Simulation summary

| formula | space group | system | method | result | experimental value |
|---|---|---|---|---|---|
| NiZrGeAs | P4/nmm | external pressure of 8 GPa | GGA-PBEsol | unit-cell parameter a 3.656 angstrom; unit cell dimension c 8.944 angstrom; ρ_calc 8.265 g/cm3; average nearest-neighbor distance 2.503 angstrom; shortest Zr–neighbor distance in the first coordination shell 2.720 angstrom; longest Zr–X distance (X = first-shell neighbor) 2.961 angstrom | - |
| MoRu3Ni2 | Amm2 | -1% uniaxial strain parallel to [100] | r²SCAN | unit-cell parameter a 4.200 angstrom; lattice parameter b 2.687 angstrom; unit cell dimension c 13.70 angstrom; ρ_calc 11.09 g/cm3; average nearest-neighbor distance 2.585 angstrom; shortest Mo–neighbor distance in the first coordination shell 2.564 angstrom | - |
| Nb6MnMg | Pm-3 | - | r²SCAN | unit-cell parameter a 5.158 angstrom; ρ_calc 7.705 g/cm3; average nearest-neighbor distance 2.579 angstrom; shortest Mn–neighbor distance in the first coordination shell 2.861 angstrom; longest Mn–X distance (X = first-shell neighbor) 2.861 angstrom | - |
| Ca2RuCoSn4 | Amm2 | +1.5% equibiaxial strain in (001) | r²SCAN | unit-cell parameter a 7.535 angstrom; lattice parameter b 4.333 angstrom; unit cell dimension c 10.84 angstrom; ρ_calc 6.711 g/cm3; average nearest-neighbor distance 2.764 angstrom; shortest Ru–neighbor distance in the first coordination shell 2.743 angstrom | - |
| dimorphite (tetraarsenic trisulfide) | - | external pressure of 1.5 GPa | HSE06+D3 | unit-cell parameter a 8.923 angstrom; lattice parameter b 7.679 angstrom; unit cell dimension c 10.05 angstrom; ρ_calc 3.819 g/cm3; average nearest-neighbor distance 2.212 angstrom; shortest S–neighbor distance in the first coordination shell 2.208 angstrom | As4S3 (Pnma): a = 9.12, b = 7.99, c = 10.1 Å (diffraction, on the paper's own axes); As4S3 (dimorphite, Pnma) at ambient pressure: density = 3.58 g/cm³ (measured density) |
| Dy6Co2Sn | Immm | - | GGA-PBE | unit-cell parameter a 9.390 angstrom; lattice parameter b 9.658 angstrom; unit cell dimension c 9.943 angstrom | - |
| ScRuAl5 | P4/mmm | - | r²SCAN | unit-cell parameter a 4.204 angstrom; unit cell dimension c 6.710 angstrom; ρ_calc 3.933 g/cm3; average nearest-neighbor distance 2.613 angstrom | - |
| WSi2 (tungsten disilicide) | Pnma | +1.6% equibiaxial strain in (001) | r²SCAN | unit-cell parameter a 6.167 angstrom; lattice parameter b 3.394 angstrom; unit cell dimension c 8.301 angstrom; ρ_calc 9.176 g/cm3; average nearest-neighbor distance 2.517 angstrom; shortest Si–neighbor distance in the first coordination shell 2.431 angstrom | unstrained WSi2 (I4/mmm): density = 9.8 g/cm³ |
| MoO3 (molybdic oxide) | Cmcm | -2% uniaxial strain parallel to [100] | r2SCAN+rVV10 | unit-cell parameter a 3.674 angstrom; lattice parameter b 14.04 angstrom; unit cell dimension c 3.746 angstrom; ρ_calc 4.945 g/cm3; average nearest-neighbor distance 1.787 angstrom; shortest O–neighbor distance in the first coordination shell 1.669 angstrom | unstrained MoO3 (Pnma): density = 4.7 g/cm³ (298 K) |
| Cd3STe2 | Imm2 | -2% equibiaxial strain in (001) | r²SCAN | unit-cell parameter a 4.396 angstrom; lattice parameter b 13.20 angstrom; unit cell dimension c 6.466 angstrom; ρ_calc 5.529 g/cm3; average nearest-neighbor distance 2.641 angstrom; shortest Cd–neighbor distance in the first coordination shell 2.545 angstrom | - |
| Ru2CoNi2Al3 | R3m | +3% uniaxial strain parallel to [1-100] | GGA-PBEsol | unit-cell parameter a 4.172 angstrom; unit cell dimension c 20.07 angstrom; ρ_calc 7.749 g/cm3; average nearest-neighbor distance 2.486 angstrom; shortest Ru–neighbor distance in the first coordination shell 2.456 angstrom; longest Ru–X distance (X = first-shell neighbor) 2.975 angstrom | - |
| Hf2N | I41/amd | +1.6% uniaxial strain along [110] | r²SCAN | unit-cell parameter a 4.466 angstrom; unit cell dimension c 9.339 angstrom; ρ_calc 13.23 g/cm3; average nearest-neighbor distance 2.205 angstrom; shortest Hf–neighbor distance in the first coordination shell 2.205 angstrom; longest Hf–X distance (X = first-shell neighbor) 2.237 angstrom | - |